* MgZnO2 in P3m1, +1.5% biaxial strain in the (0001) plane: PBE volume 12.4 Å³ per atom
* FeNaO$_{6}$Sn$_{2}$ in C2/c, monoclinic, spins ferromagnetic: r²SCAN volume 13.8 Å³ per atom
* ordered Ga$_{0.75}$Al$_{0.25}$P in Cm, monoclinic, +3% biaxial strain in the (001) plane: MACE-MPA-0 (machine-learned potential) volume 21.7 Å³ per atom
* HfO$_{2}$PbS in Pmm2, orthorhombic, at 4 GPa: PBEsol volume 16.5 Å³ per atom
* Pb2ZrNbO6 in P4/mmm: PBEsol volume 13.7 Å³ per atom
* 1T-Te$_{2}$Ti, at 1 GPa: optB88-vdW volume 27.4 Å³ per atom [observed: Te2Ti (P-3m1) at ambient pressure: volume 26.76 Å³/atom (diffraction)]
* delafossite CuO$_{2}$Y in R$\bar{3}$m, rhombohedral, at 1.5 GPa: MACE-MPA-0+D3(BJ) (machine-learned potential) volume 15.4 Å³ per atom
* ClGeSbSn in Amm2, orthorhombic: AM05 volume 25.1 Å³ per atom
* GdMn6GaGe5 in P6mm: PBE+U volume 14.7 Å³ per atom
* AsGa$_{3}$P$_{2}$ in P3m1, trigonal, +1.5% uniaxial strain along [0001]: PBEsol volume 21.6 Å³ per atom
* O$_{4}$SiZr in P$\bar{3}$m1, trigonal: rigid-ion Morse (force field) volume 23.9 Å³ per atom [observed: O4SiZr (I41/amd): volume 10.94 Å³/atom (diffraction)]
* beta-Co: EAM (force field) volume 11.2 Å³ per atom [observed: volume 11.13 Å³/atom (291 K, diffraction)]